DFT results

Within DFT-LDA, SnSb₂S₂Te₂(101̄1) surface in R3̄m (10.6-Å-thick slab) (remark: doubtful) is found to have a WF of 4.6 eV.

The (111) surface of AgSn2 in Fm-3m (7.9 Å film) was studied in optB86b-vdW (remark: doubtful), where its density of states N(E) averaged over approximately EF ± 0.2 eV equals 0.524 states/eV per atom.

A neutral H interstitial defect (Hᵢ) in rutile-type SiO₂ (supercell of 24 atoms, under silicon-rich conditions) was studied in SevenNet-l3i5 (machine-learned potential), where its E_f equals 1.7 eV.

Within GFN1-xTB (tight binding), a sheet of Pt2Se3S (remark: doubtful: the cell and its end members may not have kept one structure) is found to have a ΔE_mix vs. isostructural 2D PtS₂ and 2D PtSe₂ of -9.302 meV per atom.

Within DFT (PBE), GaAlAg₂Se₂Te₂ in C2 (remark: doubtful: it includes the strain energy of another functional's geometry) is found to have an enthalpy of mixing ΔH_mix from the I212121 end members AgAlSeTe and AgGaSeTe of 0.949 meV per atom.

ordered In₀.₅Ga₀.₅N(010) surface in Pmc2₁ (11.8-Å-thick slab) was studied in DFT (PBEsol) (remark: doubtful: it includes the strain energy of another functional's geometry), where its surface energy σ equals 1.5 J/m^2.

TiVC2 in R-3m was studied in DFT (PBE), where its E_f equals -0.7 eV/atom.

MoC(101̄0) surface in P6₃/mmc (7.6-Å-thick slab) was studied in DFT (PBE), where its surface energy σ equals 2.2 J/m^2.

ordered AgBr₀.₅I₀.₅(112̄0) surface in R3m (8.9-Å-thick slab) was studied in PET-MAD-S 1.6+D3(BJ) (machine-learned potential), where its surface energy σ equals 0.2 J/m^2.

Within DFT (PBEsol), the (11-20) surface of Sr2CaF6 in P-3m1 (5.9 Å film) is found to have an ionisation energy of 6.3 eV.

A 2D form of ordered SnS₀.₅Se₁.₅ in Pm (2-layer-thick film) was studied in HSE06@PBE (remark: doubtful), where its electron affinity (EA) equals 5.0 eV.

A 2D form of HfTe₂ in P3̄m1 (3-layer-thick film) was studied in DFT (r2SCAN), where its WF equals 4.8 eV.

I incorporated on the S sublattice (I_S) (site 1 of 2) in Cd₃SSeTe in P3m1 (with 25% iodine) was studied in DFT (PBE) (remark: doubtful), where its total spin moment per cell equals 0.200 μ_B and its largest atomic spin magnetic moment equals 0.050 μ_B.

Within EAM (force field), fcc Ag is found to have a V/N of 17 A^3/atom. Experiment gives Ag (Fm-3m) a volume of 16.87 Å³/atom (diffraction).

Within rev-vdW-DF2, a 2D form of NiPtS₂ in R3m (layer count 1) is found to have an avg. NN distance rNN of 2.246 Å, a thickness d from the bottommost to the topmost atom of 3.554 Å and a lattice constant a of 3.501 Å.

Within PET-MAD-S 1.6 (machine-learned potential), MoPt2-type Pt₂V(001) surface (4.2-Å-thick slab) is found to have a surface energy σ of 2.2 J/m^2.

Within HSE06@PBE, a 2D form of Janus SnSSe in P3m1 (layer count 1) (remark: doubtful) is found to have an electron affinity (EA) of 5.2 eV.

Within WC, a neutral La vacancy (V_La) in tetragonal LaC₂ in I4/mmm (24-atom host supercell) is found to have a density of states N(E) averaged over approximately EF ± 0.4 eV of 0.267 states/eV per atom.

Within hybrid DFT (HSE06), a (101̄0) slab of CrTe (≈10 Å thick, Te → S substitution at the outermost Te sites) (remark: doubtful: this k-mesh is coarse for a metal) is found to have a WF of 4.7 eV.

Within DFT (PBE), ordered CdS₀.₅Se₀.₅(112̄0) surface in R3m (6.4-Å-thick slab) is found to have an electron affinity (EA) of 4.2 eV.

Within DFT (PBEsol), GaZr₂(100) surface in I4/mcm (9.9-Å-thick slab) is found to have a surface energy σ of 2.2 J/m^2.

Within PET-OMAD-S (machine-learned potential), Ti2SiO6 in C2 is found to have an enthalpy of mixing ΔH_mix from the P3221 end members SiO₂ and TiO₂ of 4.939 meV per atom.

Within SCAN, the (110) surface of sinoite (Si₂N₂O) (18.9-Å-thick slab) is found to have a theoretical Eg (direct) of 4.448 eV.

Within DFT (PBEsol), a neutral O vacancy (V_O) in corundum-type Rh₂O₃ (supercell of 40 atoms, under rhodium-rich conditions) (remark: doubtful: it includes the strain energy of another functional's geometry) is found to have an E_f of 1.9 eV.